With DFT (PBEsol), we obtain for In2GaAlSb4 (space group Pmm2) a theoretical electronic band gap of 0.0 eV.
With DFT-LDA, we obtain for a freestanding sheet of Ge1 S1 Se1 (in-plane εxx = εyy = -1%) a theoretical electronic band gap of 0.0 eV.
Experimentally, unstrained LiO (P63/mmc) has an optical gap of 3.0 eV (powder, 295 K, UV/Vis diffuse reflectance). With HSE06@PBE, we obtain for hexagonal LiO (uniaxial strain ε = +0.8% along [11-20]) a theoretical electronic band gap of 4.2 eV.
Calculations on Sr2ZrTiO6 (space group P4/mcc) with HSE03 yield a theoretical electronic band gap of 3.8 eV.
Calculations on Ge3 S1 Se1 Te1 (space group P3m1) (biaxial ε∥ = -1.5%, (11-20) plane) with DFT-LDA (remark: doubtful: the gap is so narrow that the bands may be crossed or inverted) yield a theoretical electronic band gap of 0.1 eV.
Experiment gives unstrained Mo1 Rh1 (phase not stated) a band gap of 0 eV (a metal, no gap). With WC, we obtain for Mo1 Rh1 (space group R-3m) (biaxial ε∥ = +2%, (0001) plane) a theoretical electronic band gap of 0.0 eV.
With PW91, we obtain for Cr1 N3 Ti2 (space group C2/m) a theoretical electronic band gap of 0.0 eV.
Experiment gives unstrained AlP (zincblende, F-43m) a band gap of 2.45 eV (298 K, indirect). Calculations on zinc-blende AlP (+2.4% (110) biaxial strain, out-of-plane dimension fixed) with PBE+D3(BJ) yield a theoretical electronic band gap of 1.5 eV.
With HSE06@PBE, we obtain for PdZnP4 (space group Pc) (-3% uniaxial strain along [001], other dimensions held) a theoretical electronic band gap of 0.9 eV.
With DFT (PBEsol), we obtain for Ni1 Ru3 (space group Cmc2_1) a theoretical electronic band gap of 0.0 eV.
With SCAN, we obtain for Hg2 In1 (space group I4/mmm) a theoretical electronic band gap of 0.0 eV.
Calculations on Hf1 Se2 Sn1 Te2 (space group C2) (uniaxial strain ε = +1.5% along [100]) with DFT (PBE) yield a theoretical electronic band gap of 0.4 eV.
In experiments on Te (P3121), the band gap is 0.33 eV. With GW (G0W0 from PBE), we obtain for Te-I a theoretical electronic band gap of 0.5 eV.
In experiments on unstrained MgO (Fm-3m), the band gap is 7.8 eV. Calculations on h-MgO (space group P63/mmc) (+0.75% uniaxial strain along [0001]) with GW (G0W0 from PBE) yield a theoretical electronic band gap of 5.4 eV.
Calculations on Hf1 O4 Sn1 (space group P2/c) (biaxial ε∥ = -1.2%, (010) plane) with HSE06@PBE yield a theoretical electronic band gap of 5.0 eV.
Experiment gives unstrained Ga2O3 (C2/m) a band gap of 4.8 eV (approximate). Calculations on β-Ga2O3 (space group C2/m) (+3% uniaxial strain along [010], other dimensions held) with DFT (PBEsol) yield a theoretical electronic band gap of 1.7 eV.
Calculations on Hf1 S1 Se1 (space group P3m1) (uniaxial strain ε = +0.75% along [1-100]) with GW (G0W0 from PBE) yield a theoretical electronic band gap of 1.3 eV.
With BLYP, we obtain for La2PdZn (space group P4/mmm) a theoretical electronic band gap of 0.0 eV.
When MgZnO2 (alloy, P63mc) is measured, the band gap is 4.5 eV (film). Calculations on MgZnO2 (space group Pmn21) with hybrid DFT (HSE06) yield a theoretical electronic band gap of 3.5 eV.
With GLLB-SC, we obtain for In2AlGaO6 (space group R3) (at 12 GPa) a theoretical electronic band gap of 4.7 eV.
With r2SCAN+D3(BJ)-ATM, we obtain for Al1 Cu1 O6 Ti2 (space group R3) a theoretical electronic band gap of 1.1 eV.
Calculations on Al1 As1 Ga1 Sb1 (space group R3m) with DFT (PBE) yield a theoretical electronic band gap of 0.5 eV.
With DFT (r2SCAN), we obtain for As1 Ga1 In1 P1 (space group P3m1) (+2.4% (0001) biaxial strain, out-of-plane dimension fixed) (remark: doubtful: the gap is so narrow that the bands may be crossed or inverted) a theoretical electronic band gap of 0.1 eV.
Calculations on Cl4 In1 Na1 (space group P3m1) with GW (G0W0 from PBE) yield a theoretical electronic band gap of 1.1 eV.
With rev-vdW-DF2, we obtain for ordered Sn0.25Ge0.75Se (space group Pm) (biaxial ε∥ = -3%, (001) plane) (remark: doubtful: the gap is so narrow that the bands may be crossed or inverted) a theoretical electronic band gap of 0.0 eV.
Experimentally, unstrained Pd3P (Fe3C type, oP16, Pnma) has a band gap of 0 eV (a metal, no gap). Calculations on cementite-type Pd3P (uniaxial strain ε = +0.8% along [010]) with DFT (PBEsol) yield a theoretical electronic band gap of 0.0 eV.
Calculations on Al1 Ga5 N6 (space group P-6m2) with hybrid DFT (HSE06) yield a theoretical electronic band gap of 2.6 eV.
With HSE06@PBE, we obtain for Cd1 O8 W2 Zn1 (space group P2) a theoretical electronic band gap of 4.7 eV.
Calculations on N6 Nb1 Ta2 V3 (space group P-6) (biaxial ε∥ = +3%, (0001) plane) with DFT (PBEsol) yield a theoretical electronic band gap of 0.0 eV.
With DFT (PBE), we obtain for O3 Si1 Zn1 (space group R32) (uniaxial ε_[0001] = +3.6%, ε⊥ = 0) a theoretical electronic band gap of 2.6 eV.
With TPSS, we obtain for Br2 Cd1 P2 Y2 (space group R3m) (biaxial ε∥ = +0.75%, (0001) plane) a theoretical electronic band gap of 0.5 eV.
Calculations on ordered Al0.75In0.25P (space group P-43m) with hybrid DFT (HSE06) yield a theoretical electronic band gap of 2.4 eV.